Simulation summary

crystal, space group, system, measured, method, maximum spin magnetic moment on a single atom [μB]
MoV2O6, P21/c, -, -, PBE+U, 1.830
LiCrO2, C2/m, -, "LiCrO2 (R-3m): ordered moment = 2.68 μB (for Cr, give or take 0.13)", HSEsol, 2.807
Ga2Fe3InO9, Cmcm, -, -, PBE+U, 4.240
Cr2O3 (chromic oxide), R-3c, -, "ordered moment = 2.76 μB (corundum, for Cr)", PBEsol, 2.432
CrAlO2Cl2, Pmm2, -, -, PBE, 2.371
VLaNaO4, I4mm, ferromagnetically ordered, -, PBE, 0.710
RbSrFeO3, Cmce, -, -, r2SCAN, 3.860
ReMoTe4, P-6m2, P = 1.5 GPa, -, HSEsol, 0.922
CrMn4SrO7, Cmc21, -, -, PBE+U, 4.500
NiO (nickel monoxide), Fm-3m, cell parameters taken from MnO, unstrained NiO (Fm-3m): ordered moment = 1.93 μB (for Ni), LAK, 1.723
IrRuLi4O6, C2, -, -, HSE06, 2.003
CrCo2O5, Cmcm, -, -, r2SCAN, 2.440
FeCrSr2O5, Fmm2, -, -, r2SCAN, 3.970
FePS3 (iron thiophosphate), C2/m, "(001) plane strained biaxially by +2.25%, remaining dimensions unchanged", "unstrained FePS3 (monoclinic layered, C2/m): ordered moment = 4.52 μB (single crystal, for Fe, 2 K, single-crystal neutron diffraction)", HSEsol, 3.585
Ba4NbV6O16, I-43m, -, -, r2SCAN, 1.720
CrSr2As2O9, P21/m, -, -, PBE+U, 2.210